Computed values

Cs₂KZrOH₅ (space group I4mm), uniaxial strain ∥ [100]: +0.5%; r²SCAN; c 9.549 angstrom; D_calc 3.338 g/cm3; ⟨dNN⟩ 2.317 angstrom; shortest Cs nearest-neighbour distance 3.238 angstrom; longest Cs–neighbour distance in the first coordination sphere 3.472 angstrom; mean strain normal to the load axis -0.117 %
AgCuHgGeSe4 (space group I-4), -0.5% biaxial strain in the (100) plane; r²SCAN; c 11.28 angstrom; D_calc 6.381 g/cm3; ⟨dNN⟩ 2.463 angstrom; shortest Ag nearest-neighbour distance 2.622 angstrom; longest Ag–neighbour distance in the first coordination sphere 2.624 angstrom; strain perpendicular to the (100) plane 0.686 %
BaAgInGa₂ (space group Imm2); r²SCAN (remark: doubtful: two programs disagree under PBEsol); c 11.71 angstrom
MgZnGeS₄ (space group I-4), uniaxial strain ∥ [110]: +2.4%; r²SCAN; c 10.29 angstrom; D_calc 3.128 g/cm3; ⟨dNN⟩ 2.280 angstrom; shortest Zn nearest-neighbour distance 2.335 angstrom; longest Zn–neighbour distance in the first coordination sphere 2.338 angstrom; mean strain normal to the load axis -0.637 %
BeCdO₂ (space group I-42d), uniaxial strain ∥ [100]: +2%; r²SCAN; c 7.540 angstrom; D_calc 6.087 g/cm3; ⟨dNN⟩ 1.805 angstrom; shortest Cd nearest-neighbour distance 2.230 angstrom; longest Cd–neighbour distance in the first coordination sphere 2.242 angstrom; mean strain normal to the load axis -0.897 %
Al5N2As2Sb (space group R3m); r²SCAN (remark: doubtful); c 46.72 angstrom
CdZn₂In₂O₆ (space group R3m), biaxially strained by +3% in the (11-20) plane; HSE; c 44.47 angstrom; D_calc 6.192 g/cm3; ⟨dNN⟩ 2.059 angstrom; shortest O nearest-neighbour distance 1.976 angstrom; longest O–neighbour distance in the first coordination sphere 2.233 angstrom; strain perpendicular to the (11-20) plane -2.917 %
wurtzite gallium(III) phosphide (space group P6₃mc), biaxially strained by -1.5% in the (10-10) plane; r²SCAN; c 6.241 angstrom; D_calc 4.221 g/cm3; ⟨dNN⟩ 2.340 angstrom; shortest Ga nearest-neighbour distance 2.340 angstrom; longest Ga–neighbour distance in the first coordination sphere 2.352 angstrom; strain perpendicular to the (10-10) plane 0.810 %; vs experimental value: GaP (P63mc): a = 3.839, c = 6.34 Å (nanostructure, powder X-ray diffraction); unstrained GaP (F-43m): density = 4.129 g/cm³ (300 K)
Bi₂O₂Se (bismuth oxyselenide) (space group I4/mmm), biaxially strained by +3% in the (100) plane; HSE; c 12.61 angstrom; D_calc 9.186 g/cm3; ⟨dNN⟩ 2.507 angstrom; shortest O nearest-neighbour distance 2.298 angstrom; longest O–neighbour distance in the first coordination sphere 2.347 angstrom; strain perpendicular to the (100) plane -1.986 %; vs experimental value: unstrained Bi2O2Se (tetragonal layered, I4/mmm): a = 3.88, c = 12.16 Å
Nb2O5 (space group Pmmn); r²SCAN+D3(BJ) (remark: doubtful); c 3.964 angstrom
In₂SeS (space group Cm); r²SCAN+D3(BJ) (remark: doubtful: two programs disagree under rev-vdW-DF2); c 4.643 angstrom
InAlP2 (space group P-4m2), -3% biaxial strain in the (100) plane; r²SCAN; c 11.06 angstrom; D_calc 3.824 g/cm3; ⟨dNN⟩ 2.407 angstrom; shortest In nearest-neighbour distance 2.489 angstrom; longest In–neighbour distance in the first coordination sphere 2.516 angstrom; strain perpendicular to the (100) plane 2.205 %
B₂NP (space group P3m1), biaxially strained by +2% in the (10-10) plane; HSE; c 4.939 angstrom; D_calc 3.086 g/cm3; ⟨dNN⟩ 1.694 angstrom; shortest N nearest-neighbour distance 1.614 angstrom; longest N–neighbour distance in the first coordination sphere 1.767 angstrom; strain perpendicular to the (10-10) plane -0.565 %
Pb₃Sn₂SeTe₄ (space group I4mm), uniaxial strain ∥ [100]: -1.2%; r²SCAN; c 32.27 angstrom; D_calc 7.293 g/cm3; mean strain normal to the load axis 0.346 %
Ag₂CdGeS₄ (space group I-42m), uniaxial strain ∥ [100]: +1%; HSE; c 11.74 angstrom; D_calc 4.713 g/cm3; ⟨dNN⟩ 2.358 angstrom; shortest S nearest-neighbour distance 2.234 angstrom; longest S–neighbour distance in the first coordination sphere 2.573 angstrom; mean strain normal to the load axis -0.413 %; vs experimental value: unstrained Ag2CdGeS4 (orthorhombic, Pmn2_1, Pmn21): density = 4.8334 g/cm³ (X-ray density)
Nb₂Ni (space group I4/mcm), biaxially strained by +1.6% in the (100) plane; r²SCAN; c 4.934 angstrom; D_calc 8.563 g/cm3; ⟨dNN⟩ 2.572 angstrom; shortest Ni nearest-neighbour distance 2.467 angstrom; longest Ni–neighbour distance in the first coordination sphere 2.659 angstrom; strain perpendicular to the (100) plane -1.709 %